Simulation summary

NbSe2S2 (C2/m, no. 12)
functional: G0W0 with spin-orbit coupling
calculated energy band gap: 1.60 eV

MgAuTe2 (P-3m1), (11-22) surface
functional: r2SCAN+rVV10
remark: perhaps lowered by a distortion
surface energy γ: 0.27 J/m²

Mo7TaGe8Si8 (P4mm, no. 99)
functional: r2SCAN
volume per atom: 15.1 A^3/atom

TiRe (Pm-3m)
functional: PBEsol
ΔE_f: -0.39 eV atom⁻¹

Pr2IrAg (P21/m)
functional: r2SCAN
B_0: 74 GPa

Hf2ScLi4N5 (P2_1/m, no. 11)
functional: r2SCAN
ΔE_f: -1.49 eV atom⁻¹

Cd2AgTlS4 (Pmn2_1, no. 31)
functional: HSE06
calculated min. direct gap: 1.26 eV
calculated SOC-corrected band gap: 1.26 eV

ScY3O6 (R-3, no. 148)
functional: HSE06
calculated energy band gap: 6.22 eV

Al47Mo9Ti8 (Pmmm, no. 47)
functional: r2SCAN
modulus of elasticity in shear: 101 GPa
E: 242 GPa

Al2HgF6 (Fd-3m, no. 227)
functional: r2SCAN
electronic contribution to the dielectric constant from r2SCAN: 2.59

cubic ZIS
functional: HSE06
calculated energy band gap: 2.44 eV
experiment: band gap = 2.0 eV (powder, UV-vis absorption edge)

(111)-oriented B6AsP5 surface (C222, no. 21)
functional: r2SCAN
remark: may be polar
surface energy γ: 2.28 J/m²